DFT results

Q: What does PET-OMAD-S (machine-learned potential) give for hexagonal elemental tin [P-62m, hexagonal]?
A: The V/N is 26.3 Å3/atom.
When Sn (I41/amd) is measured, the volume is 27.05 Å³/atom (diffraction).

Q: What does HSE06+D3(BJ) give for monoclinic Br5IMgTh [Cm, monoclinic]?
A: The V/N is 34.2 Å3/atom.

Task: estimate the MACE-MPA-0 (machine-learned potential) result for hexagonal CeHS [P6_3/mmc, hexagonal].
Answer: V/N 16.4 Å3/atom

Task: estimate the LDA result for KNa2Sb [Fm-3m] (+1.6% biaxial strain in the (001) plane).
Answer: V/N 27.0 Å3/atom

Task: estimate the LDA result for orthorhombic MgPbSnTe3 [Imm2, orthorhombic].
Answer: V/N 29.3 Å3/atom

Task: estimate the PET-OMat-S (machine-learned potential) result for LuAgSeTe [R-3m].
Answer: V/N 26.6 Å3/atom

Task: estimate the r2SCAN+D3(BJ)-ATM result for CsKLiInCl6 [P3m1].
Answer: V/N 27.3 Å3/atom

Task: estimate the PET-OMat-S (machine-learned potential) result for Li2Na2HfTe4 [C222].
Answer: V/N 54.1 Å3/atom

Task: estimate the r2SCAN result for wurtzite indium monoarsenide [P6_3mc, hexagonal] (-1.5% biaxial strain in the (0001) plane).
Answer: V/N 27.9 Å3/atom
Experiment gives unstrained InAs (F-43m) a volume of 27.79 Å³/atom (diffraction).

Task: estimate the r2SCAN result for orthorhombic ordered Cd0.2Hg0.8Se0.6Te0.4 [Imm2, orthorhombic] (+1.6% biaxial strain in the (001) plane).
Answer: V/N 32.0 Å3/atom

Task: estimate the LDA result for chalcopyrite Ga0.5Al0.5N.
Answer: V/N 10.9 Å3/atom

Q: What does HSE06 give for orthorhombic cobalt monoboride [Pnma, orthorhombic]?
A: The V/N is 7.4 Å3/atom.
Measurements on it find a volume of 7.86 Å³/atom (diffraction).

Q: What does optPBE-vdW give for orthorhombic ordered Ga0.75Al0.25P0.5Sb0.5 [Pmm2, orthorhombic]?
A: The V/N is 25.4 Å3/atom.

Q: What does SCAN+rVV10 give for tetragonal AlCaLa2O [P4/mmm, tetragonal]?
A: The V/N is 24.3 Å3/atom.

Task: estimate the HSE06 result for tetragonal Si2W3 [P4/mbm, tetragonal].
Answer: V/N 14.2 Å3/atom

Q: What does r2SCAN give for Ca2NH [R3m]?
A: The V/N is 16.4 Å3/atom.
Experiment gives Ca2NH (Fd-3m) a volume of 16.28 Å³/atom (293 K, diffraction).

Q: What does MS0 give for orthorhombic AsCaCdSbSr [Cmc2_1, orthorhombic] (-1% uniaxial strain along [100])?
A: The V/N is 29.6 Å3/atom.

Task: estimate the PBEsol result for hexagonal Ca2IN [P6_3/mmc, hexagonal] (at 1.5 GPa).
Answer: V/N 21.4 Å3/atom

Task: estimate the PBEsol result for tetragonal zirconium monosulfide [P4/nmm, tetragonal].
Answer: V/N 17.3 Å3/atom
In experiments on ZrS (P4/nmm), the volume is 19.88 Å³/atom (diffraction).

Q: What does PBEsol give for orthorhombic scandium oxide fluoride [Pnma, orthorhombic]?
A: The V/N is 11.0 Å3/atom.
Measurements on ScOF (P21/c) find a volume of 11.46 Å³/atom (diffraction).

Q: What does r2SCAN give for orthorhombic AgSi [Immm, orthorhombic]?
A: The V/N is 17.9 Å3/atom.

Q: What does PBEsol give for wurtzite cadmium(II) selenide [P6_3mc, hexagonal]?
A: The V/N is 28.1 Å3/atom.
Experimentally, CdSe (P63mc) has a volume of 28.05 Å³/atom (diffraction).

Task: estimate the r2SCAN result for trigonal RuTaW4 [P-3m1, trigonal].
Answer: V/N 15.8 Å3/atom

Task: estimate the r2SCAN result for cubic Br6Cs2MnSr [Fm-3m, cubic].
Answer: V/N 36.4 Å3/atom